Simulation summary

orthorhombic AgAs₂CuGa₄S₄ (space group C222, #21) by r2SCAN -> harmonic average of the effective mass of holes over crystal directions 0.230 mₑ, maximum zone-centre phonon frequency ω_max of the modelled cell 343.2 1/cm, mixing energy relative to CuGa₂AsS₂ and AgGa₂AsS₂ in the I-4m2 structure 7.751 meV per atom
tetragonal Ba₃CaH₄N₄ (space group I4mm, #107) by TPSS -> E_form -0.60 eV/atom
CaCN2 (space group R-3m) by PBEsol -> cell volume per atom 14.3 A^3/atom; vs observed: volume 14.54 Å³/atom (diffraction)
cubic Sb₄Si₃ (space group Fd-3m, #227) by PBEsol -> calculated Eg 0.00 eV
cubic CuRu₂W (space group Fm-3m, #225) by r2SCAN -> mean density of states in a window of roughly ±0.2 eV centred on EF 1.057 states/eV per atom, mean magnitude of the group velocity on the Fermi surface 3.117 10⁵ m/s, orientationally averaged unscreened plasma frequency 5.252 eV, direction-averaged ρλ 6.470 10⁻¹⁶ Ω m²
YTa2Rh3 (space group P4/mmm) by r2SCAN -> calculated density 11.95 g/cm3, mean nearest-neighbour (NN) spacing 2.747 Å, length of lattice vector a 3.195 Å, unit-cell parameter c 10.34 Å, mean bond length between the Ta site and its 8 nearest neighbours 2.706 Å
wurtzite BP by r2SCAN -> Tr(κL)/3 at 300 K 405.4 W/m·K, κL (⊥ c, 300 K) 427.7 W/m·K, lattice contribution to the c-axis thermal conductivity at 300 K 360.9 W/m·K, average lattice thermal conductivity of the isotopically pure crystal at 300 K 440.1 W/m·K; vs observed: BP (cubic, F-43m): thermal conductivity 500 W/(m K) (298 K); BP (zincblende, F-43m): thermal conductivity 4.6 W/(cm K)
NbSn3S8 (space group P-3m1) by BEEF-vdW (remark: without LO-TO splitting) -> highest optical phonon frequency at Γ 324 1/cm
Sr2Cu2SiGe (space group P-6m2) by HSE06 -> cell volume per atom 23.4 A^3/atom
monoclinic Bi₄SeTe₅ (space group C2/m, #12) by PBEsol -> cell volume per atom 34.0 A^3/atom
ZrMo3C2N2 (space group Pmmm) by PBEsol -> mean density of states in a window of roughly ±0.2 eV centred on EF 0.645 states/eV per atom
monoclinic AuPS₂ (space group Cm, #8), +2.4% uniaxial strain parallel to [001] by rVV10 (remark: without LO-TO splitting) -> highest optical phonon frequency at Γ 623 1/cm
K2TeCl4 (space group I4/mmm) by HSE06 (remark: without LO-TO splitting) -> highest optical phonon frequency at Γ 264 1/cm
rhombohedral O₆SiSnZn₂ (space group R3, #146), ε_biax = +3.6% in the (11-20) plane by r2SCAN+rVV10 -> elastic strain energy 28.20 meV per atom, mean biaxial stress (tension positive) 12.21 GPa
triclinic Br₃ClKOV (space group P1, #1) by r2SCAN -> calculated Eg 1.04 eV
monoclinic Br₃I₂NaTl₄ (space group C2/m, #12) by r2SCAN (remark: without LO-TO splitting) -> highest optical phonon frequency at Γ 174 1/cm
monoclinic In₂O₇Ti₂ (space group C2/m, #12) by LDA (remark: doubtful: it includes the strain energy of another functional's geometry) -> E_form -2.69 eV/atom
ZnPbP2 (space group I-42d), +1% biaxial strain in the (001) plane by PBEsol -> elastic strain energy 1.316 meV per atom, mean biaxial stress (tension positive) 0.873 GPa
monoclinic CdHg₃STe₄Zn (space group Cm, #8) by r2SCAN -> maximum zone-centre phonon frequency ω_max of the modelled cell 280.1 1/cm, mixing energy relative to Cd₄ZnSTe₄ and Hg₄ZnSTe₄ in the Cm structure -10.11 meV per atom
orthorhombic CdMg₂O₄Zn (space group Amm2, #38) by PET-OMAD-S+D3(BJ) (machine-learned potential) -> bulk modulus B 123 GPa
trigonal Ga₂Ni₃Zn (space group P-3m1, #164) by PBEsol -> E_form -0.39 eV/atom
trigonal Pt₂Ru (space group P-3m1, #164) by PBEsol -> ab-plane ρ × λ 4.454 10⁻¹⁶ Ω m², ρλ along the c-axis 6.688 10⁻¹⁶ Ω m²
cubic CoCuRhTa (space group F-43m, #216) by OFR2 -> E_form -0.24 eV/atom
tetragonal Au₄Hf (space group I4/m, #87), +1% uniaxial strain parallel to [001] by PBEsol (remark: without LO-TO splitting) -> highest optical phonon frequency at Γ 142 1/cm